{"compound": "monoclinic calcium osmium oxide Ca3OsO6", "space_group": "P2_1/c", "method": "DFT (r2SCAN)", "spin polarisation of the current along its most favourable direction [%]": 0.0, "largest altermagnetic splitting between spin-up and spin-down bands [eV]": 0.00, "average altermagnetic (AM) splitting of opposite-spin bands [eV]": 0.000, "stabilization energy of the best altermagnetic state over the best non-altermagnetic state [meV per magnetic atom]": -33.6}
{"compound": "triclinic GeH2Br2", "space_group": "P1", "method": "r2SCAN+D4", "net magnetization [Bohr magnetons per atom]": 0.00}
{"compound": "Ho2PoS2", "space_group": "Immm", "method": "r2SCAN+rVV10", "mass per unit volume [g/cm3]": 6.66, "decomposition energy ΔEd (compound minus competing phases) [meV atom⁻¹]": 20}
{"compound": "tetragonal zirconium cobalt phosphide Zr4CoP", "space_group": "I422", "method": "DFT (r2SCAN)", "volume per atom [Å³/atom]": 18.5}
{"compound": "orthorhombic lithium manganese oxide LiMn2O4", "space_group": "Imma", "method": "r2SCAN+U+rVV10", "mass per unit volume [g/cm3]": 4.30, "observed": "LiMn2O4 (spinel, Fd-3m): density = 4.2 g/cm³ (theoretical (X-ray) density)"}
{"compound": "B-Nb2O5", "method": "hybrid DFT (HSE06)", "calculated Eg^dir [eV]": 4.22, "observed": "Nb2O5 (orthorhombic T-phase, Pbam): band gap = 3.42 eV (powder, UV-vis spectroscopy)"}
{"compound": "tetragonal PdPoF4", "space_group": "I4/mcm", "system": "non-spin-polarized", "method": "r2SCAN+rVV10", "ΔHf [eV per atom]": -1.48}
{"compound": "CeRuCu", "space_group": "P4/nmm", "method": "the learned potential PET-OMATPES, at its own relaxed structure and not DFT's", "MLIP-relaxed volume [Å³/atom]": 17.85, "MLIP formation energy (MLIP-relaxed structures) [eV per atom]": -0.248, "MLIP energy above competing phases (MLIP-relaxed structures) [meV atom⁻¹]": 48}